Computed values

hcp Tm in P63/mmc, -3% biaxial strain in the (0001) plane by PBE => max. atomic spin moment ms 1.211 μ_B [expt.: unstrained Tm (hexagonal, P63/mmc): ordered moment 7 μB (for Tm, neutron diffraction)]
RuZrCrN3 in I4mm, No. 107, in the unit cell of HfZrCrN3 by HSE06 (remark: doubtful: differences from other cells or methods may come from unequal k-meshes, smearings or other settings) => max. atomic spin moment ms 2.463 μ_B
CsFeSnO4 in Imm2, No. 44 by r2SCAN => max. atomic spin moment ms 3.960 μ_B
Ni4SiO7 in P63 by r2SCAN => max. atomic spin moment ms 1.650 μ_B
FePO4 (ferric phosphate) in Cmcm, No. 63, under biaxial strain of +2% in the (001) plane, other dimensions fixed by PBEsol => max. atomic spin moment ms 3.866 μ_B [expt.: FePO4 (Pnma): ordered moment 4.15 μB (for Fe, at 2 K, by neutron diffraction, on a powder)]
TaNb3Ni2C in Fd-3m, No. 227 by PBE => max. atomic spin moment ms 0.000 μ_B
Sr3NiNb2O9 (strontium nickel niobate) in P-3m1, No. 164 by r2SCAN => max. atomic spin moment ms 1.690 μ_B
Gd5AgS8 in I-4, No. 82 by PBE+U => max. atomic spin moment ms 6.870 μ_B
Mn2SeTe in P2/m, No. 10, +1.5% strain applied along the [001] axis by PBEsol => max. atomic spin moment ms 4.256 μ_B
NbV in Pm-3m, No. 221 by PBE (remark: doubtful) => max. atomic spin moment ms 0.235 μ_B
NaMnH3 in Pm-3m, No. 221, (111) biaxial strain, ε = -1.5% by PBEsol (remark: not the ground state) => max. atomic spin moment ms 3.736 μ_B, E_strain 1.725 meV per atom, average in-plane stress (σxx + σyy)/2 (tensile > 0) -1.688 GPa
BiMn2VO7 in Cm, -2% biaxial strain in the (001) plane by PBE => max. atomic spin moment ms 3.575 μ_B, E_strain 8.289 meV per atom, average in-plane stress (σxx + σyy)/2 (tensile > 0) -5.176 GPa